1. NaNbS3 (R3c): MACE-MPA-0+D3(BJ) (machine-learned potential) minimum optical phonon frequency ω_min at the Γ point (imaginary modes negative) 55.61 cm^-1
2. Hf3MoN4 (Cmmm, No. 65): PW91 density of electronic states g(E) within roughly 0.2 eV on either side of the Fermi level 0.272 states/eV per atom
3. Ga2PAs (P3m1, No. 156): HSE06@PBE calculated minimum direct band gap 1.800 eV; vs experiment: GaP0.5As0.5 (alloy, F-43m): smallest direct gap = 2.04 eV (polycrystal, 1e+17 carriers per cm³, 300 K, electroreflectance)
4. PbSe (lead monoselenide) (Cmcm, No. 63), uniaxial ε_[100] = +2.4%, ε⊥ = 0: GFN1-xTB (tight binding) (remark: doubtful: it relaxed to a cell whose proportions differ from the given one's by over 8%; without LO-TO splitting) highest optical phonon frequency at Γ 187 cm^-1
5. hexagonal diamond Si (P63/mmc), -2.25% biaxial strain in the (0001) plane: r2SCAN meta-GGA (remark: without LO-TO splitting) highest optical phonon frequency at Γ 535 cm^-1; vs experiment: unstrained Si (4-layer polytype, P63/mmc): highest zone-centre phonon = 516 cm⁻¹ (powder, Raman at room temperature)
6. TiReFeRh (P4mm): DFT-LDA density of electronic states g(E) within roughly 0.2 eV on either side of the Fermi level 0.952 states/eV per atom, mean carrier speed at the Fermi energy 2.271 10⁵ m/s, highest spin moment of any atom 1.106 Bohr magnetons
7. Pd3Ni5Si8 (Pm, No. 6), (010) in-plane biaxial strain of -3%: DFT (PBE) density of electronic states g(E) within roughly 0.4 eV on either side of the Fermi level 0.282 states/eV per atom, elastic strain energy 13.26 meV atom⁻¹, average in-plane normal stress (+ tensile, − compressive) -5.099 GPa
8. GeSi5C6 (P3m1, No. 156), lattice fixed to that of SnSi5C6: HSE06@PBE calculated Eg 2.69 eV
9. Na2H2OSe (Pm, No. 6): vdW-DF-C09 formation energy from the elements -1.03 eV/atom
10. w-aluminium nitride, uniaxially strained by -4.5% along [11-20]: SevenNet-l3i5 (machine-learned potential) volume per atom 10.4 Å³/atom; vs experiment: unstrained AlN (P63mc): volume = 10.43 Å³/atom (diffraction)
11. Fe7CoPdNi5 (P4mm), -0.5% biaxial strain in the (001) plane: vdW-DF-C09 magnetization M 1.63 Bohr magnetons per atom
12. InGaZnO4 (indium gallium zinc oxide) (R3m, No. 160): DFT (PBE) electron band mass 0.18 m_e; vs experiment: InGaZnO4 (R-3m): electron mass = 0.2 m_e (Seebeck coefficient against carrier density)